DFT results

1. FeNi3 (P4/mmm), on the lattice of FePt3: r2SCAN (remark: doubtful) density of states within about 0.4 eV of the Fermi level 1.124 states/eV per atom, spin polarisation near the Fermi level -27.42 %, highest zone-centre vibration of the computed cell 153.3 cm⁻¹, largest spin moment on one atom 3.667 μB [experiment: unstrained FeNi3 (phase not stated): ordered moment 2.97 μB (for Fe, ordered alloy, order about 0.9 assumed, neutron diffraction)]
2. BiSb3Ti4Zr4 (Amm2): r2SCAN density of states within about 0.4 eV of the Fermi level 0.897 states/eV per atom, highest zone-centre vibration of the computed cell 263.4 cm⁻¹
3. ordered BaTeSe1.5S0.5 (Fmm2): HSE06 density of states within about 0.4 eV of the Fermi level 0.110 states/eV per atom, highest zone-centre vibration of the computed cell 201.9 cm⁻¹
4. MoNb4Ta2W5 (Cm): TM density of states within about 0.4 eV of the Fermi level 0.778 states/eV per atom
5. O4PV (I41/amd): PBEsol density of states within about 0.4 eV of the Fermi level 0.379 states/eV per atom, spin polarisation near the Fermi level 100 %, largest spin moment on one atom 1.888 μB [experiment: O4PV (Cmcm): ordered moment 0.8 μB (for V, 2 K, neutron powder diffraction)]
6. Se4Sn2TaTe2 (C2/m): HSE06 density of states within about 0.4 eV of the Fermi level 0.277 states/eV per atom
7. HfNi2B2 (Fmmm): PBEsol density of states within about 0.4 eV of the Fermi level 0.534 states/eV per atom
8. CMn2 (I4/mcm): LDA density of states within about 0.4 eV of the Fermi level 1.368 states/eV per atom, spin polarisation near the Fermi level 5.88 %, largest spin moment on one atom 0.335 μB
9. Ru4NiPd3P4 (P-43m): LDA (remark: doubtful) density of states within about 0.4 eV of the Fermi level 0.525 states/eV per atom
10. Ag2CdSe4 (I41/a): PBEsol density of states within about 0.4 eV of the Fermi level 0.361 states/eV per atom
11. HfTi2V6Mn3 (Immm): PBEsol density of states within about 0.4 eV of the Fermi level 1.031 states/eV per atom
12. NbReMo2Se8 (Pmm2), +1.5% biaxial strain in the (010) plane: rVV10 density of states within about 0.4 eV of the Fermi level 0.466 states/eV per atom, energy relative to the unstrained cell 4.933 meV/atom, mean in-plane stress, positive in tension 2.486 GPa